{"formula": "MoSSe", "sg": "P-6m2, no. 187", "case": "-2.4% axial strain along [1-100] at fixed cross-section", "experimental value": "MoSSe (Janus 2H-type monolayer, P3m1): highest zone-centre phonon 441 cm⁻¹ (monolayer, 298 K, Raman)", "xc": "PBE+D3(BJ)", "remark": "without LO-TO splitting", "top zone-centre optical mode [cm^-1]": 462}
{"formula": "Sc2InAlN4", "sg": "P4/mmm, no. 123", "xc": "PBEsol", "remark": "without LO-TO splitting", "top zone-centre optical mode [cm^-1]": 741}